HSE06 hybrid DFT run on Ag2CdSnTe4 in I-42m, #121 finished: theoretical bandgap energy = 0.57 eV
WC run on Sr2AlTaO6 in P4/mmm, #123, P4/mmm order with 33% unlike pairs finished: theoretical bandgap energy = 1.14 eV
HSE06 hybrid DFT run on Lu6O3N2 in C2/m, #12, +1.5% biaxial strain in the (100) plane, other dimensions held finished: theoretical bandgap energy = 0.00 eV
DFT (PBEsol) run on Nb3Cu in P4/nmm, #129 finished: theoretical bandgap energy = 0.00 eV
r2SCAN meta-GGA run on PdInF6 in P-1, #2, -1.2% uniaxial strain along [100] finished: theoretical bandgap energy = 0.00 eV
HSE06 hybrid DFT run on LiBi2NbO6 in R3, R3 order with 50% unlike pairs finished: theoretical bandgap energy = 3.65 eV
evGW0@r2SCAN run on MgBeZn4S6 in Cm, #8, +2% uniaxial strain along [100], other dimensions held finished: theoretical bandgap energy = 4.33 eV
rVV10 run on FeMoO4Cl in P4/nmm, #129 finished: theoretical bandgap energy = 0.93 eV
DFT (PBEsol) run on In3Ga3PSb5 in Pmm2, #25 finished: theoretical bandgap energy = 0.00 eV
DFT-LDA run on Ru2CoAl2 in I4/mmm finished: theoretical bandgap energy = 0.00 eV
AM05 run on Sc2CrPt9 in P4/mmm, #123 finished: theoretical bandgap energy = 0.00 eV
HSE06+D3 run on MgAt2 in P-3m1, #164 finished: theoretical bandgap energy = 3.24 eV
DFT (PBEsol) run on CuIn5S4Se4 in P-42m, #111 finished: theoretical bandgap energy = 0.32 eV [experiment: CuIn5S4Se4 (phase not stated): band gap 1.3 eV (film, spray pyrolysis)]
GW (G0W0@r2SCAN) run on ordered W0.25Mo0.75Se2 in P-6m2, #187 finished: theoretical bandgap energy = 1.30 eV
HSE06 hybrid DFT run on ZrPd2Ga in P6_3/mmc, #194 finished: theoretical bandgap energy = 0.00 eV
HSE06 hybrid DFT run on In2PAs in P-3m1, P-3m1 order with 12% unlike pairs finished: theoretical bandgap energy = 0.00 eV
HSE06 hybrid DFT run on Hf4Si5Ge3 in Cm finished: theoretical bandgap energy = 0.00 eV
HSE06+D3(BJ) run on WS2 in R-3m finished: theoretical bandgap energy = 0.00 eV [experiment: WS2 (phase not stated): band gap 1.4 eV (bulk)]
HSE06 hybrid DFT run on BaPb2Te2Se in Immm finished: theoretical bandgap energy = 1.72 eV
SG4 run on TiTa5Ge3 in R3, #146, +1.6% biaxial strain in the (0001) plane, other dimensions held finished: theoretical bandgap energy = 0.00 eV
HSE06 hybrid DFT run on ScRuZn5 in P4/mmm, +2.4% biaxial strain in the (001) plane, other dimensions held finished: theoretical bandgap energy = 0.00 eV
GW (G0W0@HSE06) run on β-InSe in P63/mmc, +2% uniaxial strain along [0001] finished: theoretical bandgap energy = 1.72 eV [experiment: InSe (P63/mmc): band gap 1.34 eV (as the energy of the lowest free exciton, at 17 K, by optical absorption, on a single crystal)]
r2SCAN meta-GGA run on orthorhombic BeSiN2 in Pna2_1, #33 finished: theoretical bandgap energy = 5.81 eV
optPBE-vdW run on Cs2CaCu2S4 in C2/m, #12 finished: theoretical bandgap energy = 0.00 eV